First-principles data

compound  symmetry  system  functional  result  lab value
mercury tungstate  C2/c, No. 15  -  the study of doping limits (r2SCAN, against HSE06's band edges)  n-type pinning energy below the CBM 0.98 eV  -
CsSbCl4  P2/c, No. 13  -  vdW-DF3-opt2  net magnetization 0.00 μ_B/atom  -
ordered In0.75Ga1.25O3  Ia-3d, No. 230  oxygen interstitial  the study of a defect (r2SCAN, against HSE06's band edges)  defect formation energy for a midgap Fermi level, minimized over the allowed atomic chemical potentials 3.05 eV; ΔE_f of the interstitial (E_F at mid-gap, μ of the pure element) 1.95 eV  -
Y2O2(O2)  C2/m, No. 12  (001) slab  DFT-r2SCAN  surface formation energy 1.06 J m⁻²  -
Ti4N3  R-3m  interstitial He  OFR2  binding energy for single-He insertion -2.54 eV; ΔV_rel(He_i) 3.6 Å3; total magnetic moment of the cell with one extra He atom relative to the pristine cell 0.00 μB  -
K4(CO3)2·3H2O (20-1)  C2/c, No. 15  -  DFT-r2SCAN  surface formation energy 0.34 J m⁻²  -
Ba5SrO6 (barium strontium oxide)  C2/m, No. 12  -  DFT-HSE06  calculated smallest direct gap 3.43 eV; calculated band gap with SOC 3.39 eV  -
Pt2Al  Pnma  -  DFT-r2SCAN  shear modulus G 65 GPa; Young modulus 178 GPa  -
FeZr11Sn4O32 (iron zirconium tin oxide)  P1, No. 1  -  DFT-HSE06  calculated band gap 2.23 eV  -
intermetallic Fe14CoAl  R3m, No. 160  -  DFT-r2SCAN  maximum local magnetic moment 2.84 μB; magnetic polarization J 2.36 T; unsigned degree of spin polarisation at E_F 37 %; energy of the lowest non-ferromagnetic order relative to the ferromagnetic state 85 meV per magnetic atom  -
Ga5As3Te3  Pmm2, No. 25  -  r2SCAN+rVV10  density 5.50 g/cc; E_hull (compound itself excluded from the hull) 17 meV atom⁻¹; E_coh 3.28 eV atom⁻¹  -
Lu2Co2P2N (001)  C2/m, No. 12  -  DFT-r2SCAN  WF 3.47 eV  -
intermetallic HfWTc2 (100)  Fm-3m, No. 225  -  DFT-r2SCAN  surface formation energy 3.20 J m⁻²  -
Zn2TaN3  Cmc21  -  DFT-HSE06  calculated band gap 3.49 eV  Zn2TaN3 (alloy, P63mc): band gap = 2.4 eV (film, UV-Vis absorption)
intermetallic PuPt5 (10-10)  P6/mmm, No. 191  -  DFT-r2SCAN  adsorption energy of intact H2S (r²SCAN) -1.14 eV  -
CuMg2InS4  I-42m  -  DFT-r2SCAN  electron DOS mass 0.24 mₑ; density of states effective mass of holes m_dh 6.20 mₑ; smallest vertical gap to the next band up among states near the conduction band edge 1.17 eV; smallest principal value of the conduction-band effective mass tensor 0.23 mₑ; electron effective mass in the heaviest direction 0.28 mₑ; abs(E_c↑ − E_c↓) 0.00 eV  -